DFT results

B19 PtTi; rSCAN; density of states within about 0.2 eV of the Fermi level 0.853 states/eV per atom; mean Fermi velocity 3.740 10⁵ m/s
Al₂GaInO₆ in R3, -3.6% biaxial strain in the (0001) plane, other dimensions held; DFT-PBEsol; mean electron effective mass 0.35 electron masses
Al2Cu in P-3m1, -1% biaxial strain in the (0001) plane; EAM (force field) (remark: without LO-TO splitting); highest zone-center phonon frequency 327 cm⁻¹
AlInGa4As6 in Cm, +3.6% biaxial strain in the (001) plane, other dimensions held; DFT-PBEsol (remark: without LO-TO splitting); highest zone-center phonon frequency 324 cm⁻¹
In2Ga5N7 in I-4m2, +0.8% biaxial strain in the (001) plane; SevenNet-0+D3(BJ) (machine-learned potential); volume 12.7 Å³ per atom
TiSiS2 in Pmm2; PBE+D3(BJ); density of states at the Fermi level 0.181 states/eV per atom; mean Fermi velocity 4.404 10⁵ m/s
CdBaF₄ in P4/mmm; HSE06@PBE; computed smallest direct gap 6.001 eV
w-BN in P63mc, -2.4% biaxial strain in the (0001) plane; revPBE+D3; volume 5.7 Å³ per atom [measured: unstrained BN (F-43m): volume = 5.91 Å³/atom (diffraction)]
Al₂GaScAs₄ in P4/mmm; revPBE; density of states within about 0.2 eV of the Fermi level 0.330 states/eV per atom
AlY₄N₅ in R3̄m; optB88-vdW; hole mass (harmonic mean over directions) 0.404 m_e
AlBNP in P3m1; DFT-PBEsol; volume 11.4 Å³ per atom
fluorite-type LaH₂ in Fm3̄m; MS2; density of states within about 0.2 eV of the Fermi level 0.303 states/eV per atom; mean Fermi velocity 5.337 10⁵ m/s
PbGe in I4̄m2, on the lattice of SnGe; DFT (LDA); density of states within about 0.2 eV of the Fermi level 0.413 states/eV per atom; mean Fermi velocity 13.14 10⁵ m/s
CuNa₂ClBr₂ in P3m1; DFT (LDA); computed smallest direct gap 1.416 eV
Ga₅CoTi in P4/mmm, at 12 GPa; DFT-PBE; lattice constant a 3.960 Å; lattice constant c 6.353 Å; density 7.592 g/cm³; mean distance to the nearest neighbour 2.472 Å; shortest distance from Ga to its first shell of neighbours 2.370 Å; longest distance from Ga to its first shell of neighbours 2.800 Å
HfO₂ in Pbcn; DFT-PBE; volume 12.5 Å³ per atom [measured: HfO2 (P21/c): volume = 11.53 Å³/atom (diffraction)]
HCdOCl in P6₃mc; GW (G₀W₀@PBE); computed band gap 4.25 eV
V₃CrPb₄O₁₃ in R3m; PBE+U; volume 13.0 Å³ per atom
MoW₃O₁₂ in Amm2, -2% uniaxial strain along [100]; HSE06@PBE; computed band gap 1.98 eV
GaIn₂YO₆ in R3; DFT-PBE; density 6.274 g/cm³; mean distance to the nearest neighbour 2.088 Å; lattice constant a 5.498 Å; lattice constant c 14.69 Å; mean distance from the Y site to its 6 nearest neighbours 2.288 Å
YPtGa in P-62m; DFT (LDA); formation energy -1.13 eV per atom
antiperovskite PbLa₃C; DFT (LDA); volume 26.9 Å³ per atom
NbMnAs₂ in P3̄m1; DFT-PBE; volume 16.9 Å³ per atom
Bi₂Te₃ in R3̄m, -1% biaxial strain in the (0001) plane; mBJ; computed smallest direct gap 0.595 eV [measured: unstrained Bi2Te3 (R-3m): smallest direct gap = 0.18 eV]